Simulation summary

With hybrid DFT (HSE06), we obtain for AlCd₂BiO₆ (#14) a calculated E_gap of 2.07 eV.
Calculations on In₄Sb₃N (#215) with hybrid DFT (HSE06) yield a calculated E_gap of 0.00 eV.
Calculations on Al₂ZnGeN₄ (#7) with hybrid DFT (HSE06) yield a calculated E_gap of 4.28 eV.
Calculations on Fe3NiSi (P213) with DFT (r2SCAN) yield a calculated E_gap of 0.00 eV.
Calculations on HfCaN₂ (#166) with G0W0 with spin-orbit coupling yield a calculated E_gap of 1.58 eV.
Calculations on InTe (#194) with hybrid DFT (HSE06) yield a calculated E_gap of 1.02 eV. As measured, InTe (P63/mmc) has a band gap of 2.1 eV (film, 1 layer, scanning tunnelling spectroscopy).
With r2SCAN+rVV10, we obtain for Ba₂SiTe₂Se₂ (#11) a calculated E_gap of 1.88 eV.
Calculations on ScSe2 (C2/m) with DD-r2SCANH with spin-orbit coupling yield a calculated E_gap of 0.99 eV.
With hybrid DFT (HSE06), we obtain for CaRu2B2 (I4/mmm) a calculated E_gap of 0.00 eV.
With hybrid DFT (HSE06), we obtain for Ga₂MgSiN₄ (#121) a calculated E_gap of 4.05 eV.
Calculations on Be₇ZnCd₂₄O₃₂ (#8) with hybrid DFT (HSE06) yield a calculated E_gap of 1.78 eV.
Calculations on ZrCuCsSe₃ (#63) with hybrid DFT (HSE06) yield a calculated E_gap of 1.02 eV.
With r2SCAN+rVV10, we obtain for Pb₂K₂Ge₂O₇ (#147) a calculated E_gap of 3.39 eV.
With hybrid DFT (HSE06), we obtain for PtCdF₆ (#148) a calculated E_gap of 4.46 eV.
Calculations on ZnCd₄O₅ (#87) with hybrid DFT (HSE06) yield a calculated E_gap of 1.06 eV. In the lab, Cd0.8Zn0.2O (alloy, Fm-3m) shows an optical gap of 2.52 eV (film, Optical gap).
Calculations on Fe₂Sr₃O₅ (#71) with hybrid DFT (HSE06) yield a calculated E_gap of 2.07 eV.
Calculations on TaCd₂₄Hg₇Te₃₂ (#111) with r2SCAN+rVV10 yield a calculated E_gap of 0.00 eV.
Calculations on Ga₂Sc₄O₉ (#14) with hybrid DFT (HSE06) yield a calculated E_gap of 5.50 eV.
Calculations on Cd₂B₂O₅ (#2) with an optimally tuned hybrid with spin-orbit coupling yield a calculated E_gap of 5.72 eV.
With G0W0 with spin-orbit coupling, we obtain for WSiO₅ (#9) a calculated E_gap of 5.23 eV.
With hybrid DFT (HSE06), we obtain for MnPSe₃ (#148) a calculated E_gap of 2.42 eV. Measurements on it find a band gap of 2.29 eV (295 K, optical transmission).
With hybrid DFT (HSE06), we obtain for Mg₂SrO₃ (#71) a calculated E_gap of 4.98 eV.
With DFT (r2SCAN), we obtain for V6NiRh (Pm-3) a calculated E_gap of 0.00 eV.
Calculations on Al₂YSi₂ (#164) with DFT (r2SCAN) yield a calculated E_gap of 0.00 eV. When it is measured, the band gap is 0 eV (CaAl2Si2 type, a metal, no gap).
Calculations on BaGeMoO₆ (#70) with hybrid DFT (HSE06) yield a calculated E_gap of 4.23 eV.
Calculations on Hg3Cd8TaSe12 (P1) with hybrid DFT (HSE06) yield a calculated E_gap of 0.00 eV.
Calculations on PbTl₄Te₃ (#140) with hybrid DFT (HSE06) yield a calculated E_gap of 0.38 eV. When it is measured, the band gap is 0.19 eV (tetragonal, single crystal, ellipsometry / UV-vis diffuse reflectance).
With DFT (r2SCAN), we obtain for rhombohedral PbNb2O6 (R3m) a calculated E_gap of 3.12 eV.
Calculations on Sr2BiSbO6 (R-3) with hybrid DFT (HSE06) yield a calculated E_gap of 3.34 eV.
With GW (G₀W₀@r2SCAN), we obtain for BeNa₂B₂O₅ (#15) (start: r²SCAN) a calculated E_gap of 8.55 eV.
With GW (G₀W₀@r2SCAN), we obtain for ZnGaAlS4 (I-4) (start: r²SCAN) a calculated E_gap of 4.62 eV.
Calculations on SnCdAg₂Te₄ (#121) with hybrid DFT (HSE06) yield a calculated E_gap of 0.59 eV.